1. Rb3BiBr6 (space group R3): r2SCAN+rVV10 density 3.85 g/cm³, energy above competing phases 46 meV/atom, cohesive energy 2.92 eV/atom; vs experiment: Rb3BiBr6 (phase not stated): density = 4.19 g/cm³ (single crystal)
2. rhombohedral AuLa2I2 (space group R-3m, No. 166): r2SCAN+rVV10 largest atomic moment 0.11 μB, magnetisation 0.05 T, size of the spin polarisation at Fermi level 34 %, lead of parallel spins over the best other order 11 meV per magnetic atom
3. monoclinic Ti3NaTeS4 (space group P2_1/m, No. 11): r²SCAN largest atomic moment 0.54 μB, magnetisation 0.06 T, size of the spin polarisation at Fermi level 83 %, lead of parallel spins over the best other order 6 meV per magnetic atom
4. tetragonal Ni2FeCr (space group P4_2/mmc, No. 131): r²SCAN formation energy 0.00 eV per atom
5. tetragonal Ga6Zn4Mg2Sr3 (space group I4/mmm, No. 139): r²SCAN magnetic moment 0.00 μB per atom
6. L21 MnCo2Ge: GGA-PBE formation energy -0.23 eV per atom; vs experiment: formation enthalpy = -0.328 eV per atom (give or take 0.031, at 298 K, by direct synthesis calorimetry)
7. Na5LiO3 (space group Cm): GGA-PBE energy above competing phases 39 meV/atom
8. rhombohedral TaTl3S4 (space group R32, No. 155): r²SCAN formation energy -0.79 eV per atom
9. rhombohedral CrLaF6 (space group R-3m, No. 166): r2SCAN+U calculated band gap 3.99 eV
10. rhombohedral strontium subnitride (space group R-3m, No. 166): r2SCAN+rVV10 formation energy -0.72 eV per atom
11. triclinic VCu2NaSe4 (space group P1, No. 1): HSE calculated least direct gap 1.60 eV
12. monoclinic Ag3CsS2 (space group C2/m, No. 12): r2SCAN+rVV10 calculated least direct gap 0.72 eV
13. CuZn2GaTe4 (space group Pmn21): HSE calculated band gap 1.80 eV
14. Ag3FeSc3RhO9 (space group Pmm2): r2SCAN+U largest atomic moment 3.73 μB, magnetisation 0.00 T, lead of parallel spins over the best other order -277 meV per magnetic atom
15. trigonal aluminum metaborate (space group P-31m, No. 162): HSE calculated least direct gap 8.13 eV
16. cubic MgBaRb2Br6 (space group Fm-3m, No. 225): DD-RSH-CAM with spin-orbit coupling calculated excess of the least direct gap over the band gap by DD-RSH-CAM 0.00 eV